Calculated properties

Within DFT-PBEsol, trigonal Ga6As5Sb [P3m1, #156] is found to have a calculated band gap Eg of 0.00 eV.
Within HSE12s, tetragonal Sn8Mg [I4/mmm, #139] (in the MgIn8 lattice) is found to have a calculated band gap Eg of 0.00 eV.
Within PBE0, SrNiF6 [R-3m] is found to have a calculated band gap Eg of 4.50 eV.
Within sX-LDA, cubic RhAgSrH6 [F-43m, #216] (in the CaAgRhH6 lattice) is found to have a calculated band gap Eg of 3.38 eV.
Within ωB97X, half-Heusler TiPtGe [F-43m] is found to have a calculated band gap Eg of 5.67 eV.
monoclinic GeSi3C3Sn [Cm, #8] (+0.5% isotropic strain within the (010) plane) was studied in DFT-PBEsol, where its calculated band gap Eg equals 0.00 eV.
trigonal Ga4B2As3Sb3 [P3m1, #156] (biaxially strained by +1.5% in the (0001) plane, cell otherwise fixed) was studied in DFT-PBEsol, where its calculated band gap Eg equals 0.00 eV.
HfNbMo3 [R3m] (on the lattice of TaNbMo3) was studied in DFT-HSE06, where its calculated band gap Eg equals 0.00 eV.
When V2Zn3O8 (Cmce) at ambient pressure is measured, the band gap is 2.96 eV (powder, UV-vis absorption edge with integrating sphere). triclinic V2Zn3O8 [P-1, #2] (at 10 GPa) was studied in DFT (LDA), where its calculated band gap Eg equals 1.99 eV.
Within DD-RSH-CAM, rhombohedral ZrPbO3 [R-3, #148] (in the CaZrO3 lattice) is found to have a calculated band gap Eg of 4.32 eV.
Within r²SCAN-L, hexagonal Y2NS [P6_3/mmc, #194] is found to have a calculated band gap Eg of 0.00 eV.
YScGe2O7 [C2] was studied in rVV10, where its calculated band gap Eg equals 3.97 eV.
tetragonal K3RbSe2 [P-4m2, #115] was studied in DFT-HSE06, where its calculated band gap Eg equals 2.85 eV.
monoclinic AuNa4I2Cl [P2/m, #10] was studied in r²SCAN+D4, where its calculated band gap Eg equals 2.74 eV.
Experiment gives unstrained Sn (α, Fd-3m) a band gap of 0.0 eV (300 K). Within DFT-HSE06, α-Sn (+4.5% isotropic strain within the (001) plane) (remark: doubtful) is found to have a calculated band gap Eg of 0.24 eV.
Within WC, cubic AlAg2La [Fm-3m, #225] is found to have a calculated band gap Eg of 0.00 eV.
monoclinic Ir3Ru2NiSc6 [C2/m, #12] (under uniaxial strain of +3% in the [010] direction) was studied in DFT-HSE06, where its calculated band gap Eg equals 0.00 eV.
hexagonal VZrTaN3 [P-6, #174] (in the TaNbVN3 lattice) was studied in DFT-r2SCAN, where its calculated band gap Eg equals 0.00 eV.
Measurements on unstrained HfN (Fm-3m) find a band gap of 0 eV (a metal, no gap). Within DFT-HSE06, rocksalt HfN (-1% isotropic strain within the (111) plane) is found to have a calculated band gap Eg of 0.00 eV.
orthorhombic Ni2Rb3CsO4 [Amm2, #38] was studied in BEEF-vdW, where its calculated band gap Eg equals 1.16 eV.
Within DFT-HSE06, monoclinic NbTaSr2O7 [Cm, #8] is found to have a calculated band gap Eg of 5.80 eV.
tetragonal PbSnCd2Sb4 [I-4, #82] was studied in DFT-PBEsol, where its calculated band gap Eg equals 0.00 eV.
orthorhombic SnAu2Cu2Sc [Imm2, #44] was studied in DFT (LDA), where its calculated band gap Eg equals 0.00 eV.
Within TASK, tetragonal Sn2ZnCdAs4 [I-4, #82] is found to have a calculated band gap Eg of 0.57 eV.
Within DFT-PBEsol, ZrVW2 [P4/mmm] (on the lattice of NbVW2) is found to have a calculated band gap Eg of 0.00 eV.
tetragonal Be2SrAs2 [I4/mmm, #139] was studied in r²SCAN+D3(BJ), where its calculated band gap Eg equals 0.96 eV.
tetragonal RuNbZr [I4mm, #107] was studied in DFT (LDA), where its calculated band gap Eg equals 0.00 eV.
monoclinic AsSeBr [P2_1/m, #11] (in the AsSeCl lattice) was studied in HSE06+D3(BJ), where its calculated band gap Eg equals 1.50 eV.
Within DFT-HSE06, trigonal CdNa2STe [P3m1, #156] ([1-100], [0001] shear strain component = +2.25%) is found to have a calculated band gap Eg of 2.17 eV.
Within r²SCAN+D3(BJ), monoclinic CdAg2GeS2Te2 [C2, #5] is found to have a calculated band gap Eg of 0.51 eV.
Within HISS+SOC, monoclinic NbTaAs4 [Cm, #8] (under uniaxial strain of +1.5% in the [001] direction) (remark: doubtful: so small a gap may close between the k-points) is found to have a calculated band gap Eg of 0.06 eV.
Within OFR2, tetragonal TiNbGe [I4/mmm, #139] is found to have a calculated band gap Eg of 0.00 eV.